Computed values

Sr2ThMn2As4 (C2/m)
functional: r2SCAN
electron effective mass: 0.41 m_e

YIr2 (P63/mmc, no. 194)
functional: r2SCAN
volume: 17.8 Å³/atom
observed: YIr2 (Fd-3m): volume = 17.75 Å³/atom (diffraction)

La5ThTl2 (P4/mmm, no. 123)
functional: PBEsol
density: 9.13 g/cm³
states at Fermi level: 1.44 per eV per atom

Heusler LuPd2In, wavelength: 633, thickness: 10
functional: PBEsol
chroma C*: 34
share of sunlight that a flat surface absorbs: 34 %
share of daylight that a film 10 nm thick passes: 57 %
width of the hyperbolic range of photon energy: 0.00 eV

LiNi2Al3 (P-3m1, no. 164)
functional: PBEsol
resistivity at 300 K of a square wire 8 nm wide: 20.5 μΩ cm
product of density and phonon-limited resistivity at 300 K: 38.9 μΩ cm g/cm³

Li2CuSi2 (I41/amd, no. 141)
functional: r2SCAN
magnetic moment: 0.00 μB/atom

ScIrGe (Pnma, no. 62)
functional: r2SCAN
formation energy: -1.03 eV/atom

SrPd3Be2 (P6/mmm, no. 191)
functional: PBEsol
phonon-limited resistivity at 300 K along the best direction: 4.70 μΩ cm
ratio of the highest to the lowest resistivity by direction: 3.55
phonon-limited resistivity at 77 K by Ziman's formula: 1.38 μΩ cm
rise of the phonon-limited resistivity with temperature at 300 K: 0.387 % per K
Drude lifetime of the electrons at 300 K: 19.8 fs
plasma energy in PBEsol: 5.23 eV

alpha-NaFeO2-type KBiS2
functional: r2SCAN
electronic permittivity: 6.91
lowest optical vibration at Γ: 61 cm⁻¹
highest vibration at Γ, with the longitudinal shift: 271 cm⁻¹
mean frequency of the polar vibrations: 69 cm⁻¹

YAl2AsSe6 (P1)
functional: r2SCAN
electronic permittivity by r2SCAN: 6.18

Cs2CaTe2 (Ibam, no. 72)
functional: r2SCAN+rVV10
volume: 49.1 Å³/atom

BaSn2Sb2 (P-3m1, no. 164)
functional: r2SCAN+rVV10
formation energy: -0.48 eV/atom